DFT-r2SCAN predicts that Ti₂V₂C₃ [I4/mmm, tetragonal] has an average DOS within approximately ±0.2 eV of the Fermi level of 0.605 states/eV per atom.
HISS predicts that HfTi₂V₆Mn₃ [Immm, orthorhombic] ((001) in-plane biaxial strain of -3.6%) has an average volume per atom of 13 A^3/atom.
rigid-ion Morse (force field) predicts that tin dioxide [Pbca, orthorhombic] ((001)-plane biaxial strain: +1.5%, cell clamped out of plane) (remark: doubtful: this method may have relaxed the cell to another structure than the given one) has a lowest ω_opt(Γ) (< 0 if imaginary) of 51.19 cm^-1.
DFT-PBEsol predicts that VPd₃ [R3̄m, rhombohedral] has an average volume per atom of 14 A^3/atom. In the lab, VPd3 (I4/mmm) shows a volume of 14.34 Å³/atom (diffraction).